First-principles data

Compound & Symmetry & System & expt. & Theory & Remark & Theoretical E$_{gap}$ [eV] \\
\hline
LaY$_2$LuO$_6$ & P3m1, no. 156 & (0001) plane strained biaxially by -1.5%, remaining dimensions unchanged & - & hybrid DFT (HSE06) & - & 5.54 \\
BTaO$_4$ & I4$_1$/amd, no. 141 & - & - & DD-RSH-CAM & - & 6.31 \\
BaCaB$_2$O$_5$ & C2, no. 5 & - & - & hybrid DFT (HSE06) & - & 6.15 \\
barium hexafluorostannate & R-3, no. 148 & - & - & SOGGA11 & doubtful & 5.45 \\
Cr$_3$N$_2$ & R-3m, no. 166 & -2.4% [1-100] uniaxial strain & - & PBEsol+DMFT & - & 0.00 \\
Ba$_3$Lu$_4$O$_9$ & R3, no. 146 & - & band gap 5.64 eV (powder, diffuse reflectance) & hybrid DFT (HSE06) & - & 5.00 \\
Sn$_3$TeS$_2$Se$_3$ & P3m1, no. 156 & - & - & optB88-vdW & - & 0.00 \\
CdMg2S2Se & R3m & at 2 GPa & - & DFT (r2SCAN) & - & 2.24 \\
Tl3NbSe4 & I-43m & - & - & DFT-LDA & - & 1.82 \\
AgGa & R-3m, no. 166 & - & - & DFT-LDA & - & 0.00 \\
CaSnS$_2$ & P4/mmm, no. 123 & - & - & DFT (PBEsol) & - & 0.00 \\
VAu$_2$ & Cmcm, no. 63 & - & - & HSEsol & - & 0.00 \\
In$_3$Al$_2$P$_5$ & I-4m2, no. 119 & biaxially strained by -1% in the (001) plane & In3Al2P5 (alloy, P63mc): band gap 2.23 eV (nanostructure, 300 K, photoluminescence) & HISS & - & 2.40 \\
BeZn$_3$Te$_4$ & P-43m, no. 215 & biaxially strained by +3% in the (001) plane & - & CAM-B3LYP & - & 4.78 \\
BaAgCu & P-6m2, no. 187 & - & - & hybrid DFT (HSE06) & - & 0.00 \\
RbKBr2F2 & Cmcm & +3% biaxial strain in the (100) plane, other dimensions held & - & hybrid DFT (HSE06) & - & 3.24 \\
SnPb2GeSe8 & P2/m & - & - & hybrid DFT (HSE06) & - & 0.00 \\
Cs$_3$KLi$_2$P$_2$ & Pm, no. 6 & - & - & DFT (PBEsol) & - & 1.03 \\
L12 TaCo$_3$ & - & - & - & HISS+SOC & - & 0.00 \\
H$_4$NF & P6$_3$mc, no. 186 & - & - & DFT (PBEsol) & - & 6.21 \\
Si7Ge9 & P3m1 & +2.4% uniaxial strain along [0001] & - & AK13 & - & 0.94 \\
Ca2MgCo2 & Immm & - & - & hybrid DFT (HSE06) & - & 0.00 \\
CaPb$_2$F$_6$ & Immm, no. 71 & - & - & N12 & - & 4.78 \\
AgNCO & Cmcm, no. 63 & biaxially strained by -0.8% in the (010) plane & unstrained AgNCO (Cmcm): optical gap 4.0 eV (optical) & HSE06+D3 & doubtful: it relaxed to a cell whose proportions differ from the given one's by over 8% & 3.58 \\
Ba$_4$SnGe$_3$O$_{12}$ & P1, no. 1 & - & - & hybrid DFT (HSE06) & - & 4.70 \\
Sc$_2$Rh$_6$B & Fm-3m, no. 225 & - & - & HISS & - & 0.00 \\
Cu$_7$Ge & Fm-3m, no. 225 & +1.5% [110]/[001] shear strain & - & hybrid DFT (HSE06) & - & 0.00 \\
TiRhAg$_2$ & I4/mmm, no. 139 & - & - & SCAN+rVV10 & - & 0.00 \\
LaZr$_2$Ir$_2$ & I4/mmm, no. 139 & pressure: 3 GPa & - & MS2 & - & 0.00 \\
HfRuCoGa & F-43m, no. 216 & - & - & revTPSS & - & 0.00 \\
Cs$_2$MnCl$_4$Br$_2$ & I4/mmm, no. 139 & - & - & RS-DDH & - & 2.53 \\
Ba$_2$Sb$_2$O$_7$ & Imma, no. 74 & - & - & hybrid DFT (HSE06) & - & 2.93 \\